Simulation summary

We ran PET-MAD-S 1.6 (machine-learned potential) on NaCl-type magnesium selenide (ε_[111] = -0.75%, uniaxial) and found that its mean κ<sub>lat</sub> (T = 300 K) is 10.62 W/m-K, its lattice thermal conductivity κ<sub>⊥</sub> (normal to c) at room temperature is 10.36 W/m-K, its c-axis phonon thermal conductivity κ<sub>ph</sub> at room temperature is 11.13 W/m-K and its mean phonon thermal conductivity κ<sub>ph</sub> at room temperature, excluding phonon-isotope scattering is 10.94 W/m-K.
In the lab, GaS (3-layer polytype, R-3m) shows a band gap of 2.55 eV (film, room-temperature photoluminescence). When rhombohedral GaS (gallium(II) sulfide) (space group R-3m) is calculated with GW (G0W0@HSE06), the calculated band gap is 2.77 eV.
When TaNi2As2 (space group P-3m1) (on the lattice of HfNi2As2) is calculated with r2SCAN+rVV10, the electronic density of states near the Fermi level (within about 0.2 eV) is 0.468 states/eV per atom.
We ran r2SCAN on hexagonal Ti<sub>2</sub>PtPdGa<sub>2</sub> (space group P-6m2) (at 16 GPa) and found that its lowest ω<sub>opt</sub>(Γ) (< 0 if imaginary) is 75.97 cm^-1.
We ran r2SCAN+SOC on tetragonal CdZn<sub>2</sub>Ga (space group P4/mmm) (at the lattice parameters of AuZn<sub>2</sub>Ga) and found that its electronic density of states near the Fermi level (within about 0.2 eV) is 0.220 states/eV per atom.
When ZrPbO4 (space group I-4m2) is calculated with PBEsol, the mean atomic volume is 15.2 Å³ per atom.
We ran r2SCAN on W3Co (space group Pm-3n) and found that its ΔE<sub>f</sub> is 0.18 eV per atom.
When RuNO2F6 (space group Cmmm) (at 6 GPa) is calculated with LDA, the lowest ω<sub>opt</sub>(Γ) (< 0 if imaginary) is -73.23 cm^-1.
We ran r2SCAN on orthorhombic Ga<sub>5</sub>AlP<sub>4</sub>Sb<sub>2</sub> (space group Pmm2) and found that its ΔE<sub>f</sub> is -0.40 eV per atom.
We ran PBEsol on Ta2WNb2 (space group I4mm) and found that its elastic stiffness coefficient c<sub>33</sub> is 304.7 GPa, its elastic stiffness coefficient c<sub>44</sub> is 45.46 GPa, its orientationally averaged unscreened plasma frequency is 7.848 eV, its intraband plasma energy for polarisation parallel to the basal plane is 8.191 eV, its intraband plasma frequency ω<sub>p</sub> (E ∥ c) is 7.113 eV and its ρ × λ (directional average) is 5.087 10⁻¹⁶ Ω m².
When rhombohedral Pb<sub>3</sub>ZnSe<sub>3</sub>Te (space group R3m) (at the lattice parameters of Pb<sub>3</sub>CdSe<sub>3</sub>Te) is calculated with HSE06, the calculated band gap is 0.97 eV.
We ran MACE-MPA-0 (machine-learned potential) on rhombohedral EuAg<sub>4</sub>Sb<sub>2</sub> (space group R-3m) (remark: without LO-TO splitting) and found that its top zone-centre optical mode is 130 cm^-1.